Simulation summary

DFT (r2SCAN) predicts that Mg3Ni3Al2 [P4/mmm] has a K_0 of 85 GPa.
DFT (r2SCAN) gives cubic Pb2AlTaO6 [Fm-3m, #225] a K_0 of 192 GPa.
DFT (r2SCAN) predicts that cubic AcOsGe3 [Pm-3n, #223] has a K_0 of 109 GPa.
r2SCAN+U predicts that MnV2O7 [C2/c] has a K_0 of 122 GPa.
r2SCAN+rVV10 gives trigonal TlPa3O8 [P-3m1, #164] a K_0 of 116 GPa.
DFT (r2SCAN) predicts that cubic MgNi2O3 [Fm-3m, #225] has a K_0 of 199 GPa.
DFT (r2SCAN) predicts that tetragonal MgScReN4 [P4_122, #91] has a K_0 of 182 GPa.
DFT (r2SCAN) predicts that orthorhombic ReCu3As2Se2 [Cmm2, #35] has a K_0 of 47 GPa.
When Mn3Ge (P63/mmc) is measured, the bulk modulus is 65.9 GPa (hexagonal kagome, antiferromagnetic, single crystal, 300 K, resonant ultrasound spectroscopy). DFT (r2SCAN) gives hexagonal Mn3Ge [P63/mmc] a K_0 of 70 GPa.
DFT (r2SCAN) predicts that tetragonal NiHf3S6 [I4_1/amd, #141] has a K_0 of 86 GPa.
DFT (r2SCAN) predicts that WIrAl [F-43m] has a K_0 of 227 GPa.
r2SCAN+rVV10 gives orthorhombic Mg2ThTe4 [Pnma, #62] a K_0 of 47 GPa.
DFT (r2SCAN) gives monoclinic AlRuO4 [P2_1/c, #14] a K_0 of 235 GPa.
DFT (r2SCAN) predicts that tetragonal Tl2CdGeS4 [I-42m, #121] has a K_0 of 32 GPa.
DFT (r2SCAN) predicts that tetragonal Ca2NdAg2 [P4/mbm, #127] has a K_0 of 41 GPa.
DFT (r2SCAN) gives tetragonal CoFeN [P4mm, #99] a K_0 of 177 GPa.
r2SCAN+rVV10 gives cubic Re3Si4Te3 [Im-3m, #229] a K_0 of 155 GPa.
r2SCAN+rVV10 gives rhombohedral HgSbAs [R3m, #160] a K_0 of 19 GPa.
DFT (LDA) predicts that orthorhombic YPb2Ge [Cmcm, #63] has a K_0 of 62 GPa.
DFT (r2SCAN) gives trigonal Si19C20 [P31m, #157] a K_0 of 230 GPa.
DFT (r2SCAN) gives Ba3SrO4 [Pm-3m] a K_0 of 79 GPa.
DFT (r2SCAN) gives cubic Co2BeSi [Fm-3m, #225] a K_0 of 241 GPa.
r2SCAN+rVV10 predicts that LiAgSiS3 [P21/c] has a K_0 of 40 GPa.
DFT (r2SCAN) predicts that orthorhombic Fe5Al6 [Immm, #71] has a K_0 of 129 GPa.
DFT (r2SCAN) predicts that monoclinic Ca3ScAlSiS8 [P2_1/m, #11] has a K_0 of 52 GPa.
DFT (r2SCAN) gives cubic Mg4Al6O12S [I-43m, #217] a K_0 of 109 GPa.
DFT (r2SCAN) gives hexagonal NiPt2 [P6_3/mmc, #194] a K_0 of 228 GPa.
r2SCAN+rVV10 gives tetragonal Rb2ZnTe2 [P4_2/mcm, #132] a K_0 of 18 GPa.
r2SCAN+rVV10 predicts that rhombohedral KLa2ThSb2Te2 [R-3m, #166] has a K_0 of 43 GPa.
DFT (r2SCAN) predicts that monoclinic CsNb4O10 [P2_1/c, #14] has a K_0 of 42 GPa.
r2SCAN+U gives orthorhombic LiFeSb2O7 [C222_1, #20] a K_0 of 193 GPa.
As measured, SbO2 (C2/c) has a bulk modulus of 105 GPa (powder, 296 K, synchrotron XRD in a diamond anvil cell). r2SCAN+rVV10 predicts that beta-antimony tetroxide [C2/c, #15] has a K_0 of 109 GPa.